DFT results

Q: What does r2SCANh give for Cd3As2O6 in C2/m?
A: The computed minimum vertical gap between the valence and conduction bands is 3.53 eV, the mass density is 4.97 g/cm3 and the energy above the convex hull of competing phases is 165 meV atom⁻¹.

Task: estimate the DFT-HSE06 result for Na2AgZn2TaO6 in C2/m.
Answer: computed minimum vertical gap between the valence and conduction bands 3.00 eV and computed electronic band gap Eg with SOC included 2.78 eV

Q: What does DFT-HSE06 give for Li₄NiHfO₆ in C2?
A: The computed minimum vertical gap between the valence and conduction bands is 3.13 eV.

Q: What does r2SCAN+U give for VO₂ (vanadium dioxide) in Cmcm?
A: The computed minimum vertical gap between the valence and conduction bands is 0.98 eV.

Task: estimate the DFT-HSE06 result for Be₄CdPo₄Te in I4̄.
Answer: computed minimum vertical gap between the valence and conduction bands 2.19 eV and computed electronic band gap Eg with SOC included 1.44 eV

Task: estimate the DFT-HSE06 result for KTl2In3Se6 in C2/m.
Answer: computed minimum vertical gap between the valence and conduction bands 1.45 eV and computed electronic band gap Eg with SOC included 1.03 eV

Task: estimate the DFT-HSE06 result for Ba₃SiO₄(O₂) in C2/c.
Answer: computed minimum vertical gap between the valence and conduction bands 5.55 eV and computed electronic band gap Eg with SOC included 5.55 eV

Experimentally, Fe2O3 (corundum, R-3c) has a smallest direct gap of 2.58 eV (photoelectrochemical spectral response). Experimentally, Fe2O3 (haematite, R-3c) has a density of 5.2 g/cm³.
Task: estimate the DFT-HSE06 result for Fe2O3 in C2/m.
Answer: computed minimum vertical gap between the valence and conduction bands 3.20 eV, mass density 4.81 g/cm3 and energy above the convex hull of competing phases 29 meV atom⁻¹

Task: estimate the DFT-HSE06 result for Ba2SnS4 in P21/c.
Answer: computed minimum vertical gap between the valence and conduction bands 3.02 eV and computed electronic band gap Eg with SOC included 3.01 eV

Q: What does DFT-HSE06 give for CaSm₂NiO₆ in P2₁/c (remark: 4f levels left out)?
A: The computed minimum vertical gap between the valence and conduction bands is 3.27 eV and the computed electronic band gap Eg with SOC included is 3.17 eV.

As measured, AgCdAsS3 (C2/c) has a band gap of 2.2 eV (powder).
Task: estimate the DFT-HSE06 result for AgCdAsS₃ in P4₃22.
Answer: computed minimum vertical gap between the valence and conduction bands 2.29 eV, mass density 5.07 g/cm3 and energy above the convex hull of competing phases 35 meV atom⁻¹

In the lab, ZnGaGeN3 (alloy, P63mc) shows a band gap of 3.03 eV (diffuse reflectance).
Q: What does DFT-HSE06 give for ZnGaGeN3 in Cc?
A: The computed minimum vertical gap between the valence and conduction bands is 3.22 eV, the computed electronic band gap Eg with SOC included is 3.22 eV, the mass density is 6.07 g/cm3 and the energy above the convex hull of competing phases is 11 meV atom⁻¹.

Task: estimate the DFT-HSE06 result for Al₈P₆Te₃ in P3m1.
Answer: computed minimum vertical gap between the valence and conduction bands 0.94 eV and computed electronic band gap Eg with SOC included 0.76 eV

In experiments on LiBiO3 (Pccn), the optical gap is 1.8 eV (diffuse reflectance).
Task: estimate the DFT-HSE06 result for LiBiO3 in Pnna.
Answer: computed minimum vertical gap between the valence and conduction bands 2.45 eV, computed electronic band gap Eg with SOC included 2.49 eV and mass density 7.24 g/cm3

Task: estimate the r2SCANh result for K2CuV2O8 in P21.
Answer: computed minimum vertical gap between the valence and conduction bands 2.48 eV, mass density 3.07 g/cm3 and energy above the convex hull of competing phases 144 meV atom⁻¹

Task: estimate the DFT-HSE06 result for Sm₂CdPdO₆ in P2₁/c (remark: 4f levels left out).
Answer: computed minimum vertical gap between the valence and conduction bands 3.05 eV and computed electronic band gap Eg with SOC included 2.99 eV